Computed values

LAK predicts that argyrodite-type Ag7AsS6 has an average volume per atom of 23 Å^3/atom. In experiments on it, the volume is 20.52 Å³/atom (diffraction).